compound	symmetry	method	bulk modulus [GPa]	experiment
YTiF7	Pmmn	r²SCAN+rVV10	53	-
orthorhombic Mn$_{2}$Fe$_{3}$	Cmme	r2SCAN	100	Mn2Fe3 (alloy, Fm-3m): bulk modulus = 123 GPa (293 K, ultrasonic pulse-echo overlap)